Computed values

compound; space group; system; theory; remark; result; observed
Sc2S3; R-3c, rhombohedral; biaxially strained by -0.8% in the (11-20) plane; DFT-PBEsol; -; calculated lowest direct bandgap 1.564 eV; unstrained Sc2S3 (Fddd): band gap = 2.8 eV
HfNi5; Cmmm, orthorhombic; biaxially strained by -1.5% in the (100) plane; DFT-r2SCAN; -; "a-axis lattice constant 3.712 Å; lattice parameter b 10.55 Å; c-axis lattice parameter 3.599 Å; density ρ 11.12 g/cm^3; average nearest-neighbor distance 2.467 Å; minimum first-shell coordination distance d_min of Hf 2.580 Å"; -
FeOsRhGe; F-43m; -; DFT-PBEsol; -; minimum optical phonon frequency ω_min at the Γ point (imaginary modes negative) 164.7 cm⁻¹; -
ZrAgAl; P-6m2, hexagonal; uniaxially strained by -1.5% along [0001]; MACE-MPA-0 (machine-learned potential); -; "energy difference ΔE with respect to the unstrained lattice 1.237 meV per atom; uniaxial stress σ (positive in tension) -1.392 GPa"; -
InAlO3; C2/m, monoclinic; -; rVV10; -; "isotropic shear modulus μ (Hill approximation) 52.02 GPa; Hill-averaged Young's modulus 138.1 GPa; Poisson's ratio (Voigt–Reuss–Hill average) 0.328"; -
Zn3Sn; R-3m, rhombohedral; -; PET-OMat-S (machine-learned potential); -; ΔH_f 0.11 eV per atom; -
full-Heusler FeCo2Ge; -; +2.4% strain along [110], no Poisson relaxation; LAK; -; net spin moment 1.50 μ_B/atom; unstrained FeCo2Ge (full-Heusler, Fm-3m): saturation moment per atom = 1.425 μB
HfNiP; P-6m2, hexagonal; -; rev-vdW-DF2; -; "density of electronic states g(E) within roughly 0.2 eV on either side of the Fermi level 0.556 states/eV per atom; average Fermi velocity 4.212 10⁵ m/s"; -
Ca2Cu2In; Immm; -; DFT-HSE06; -; calculated VBM–CBM gap 0.00 eV; -
Ga5AlP4As2; P3m1, trigonal; -; RS-DDH; -; calculated lowest direct bandgap 1.504 eV; -
HfNbAg; P4/nmm, tetragonal; -; SCAN; -; cell volume per atom 18.5 A^3/atom; -
MnGa2O4; P-3m1, trigonal; -; TASK; not the ground state; "density of electronic states g(E) within roughly 0.2 eV on either side of the Fermi level 0.205 states/eV per atom; spin polarization ratio near the Fermi energy 88.24 %; largest local magnetic moment (spin contribution) 4.550 μB"; MnGa2O4 (cubic, Fd-3m): ordered moment = 3.6 μB (for Mn, 4.2 K)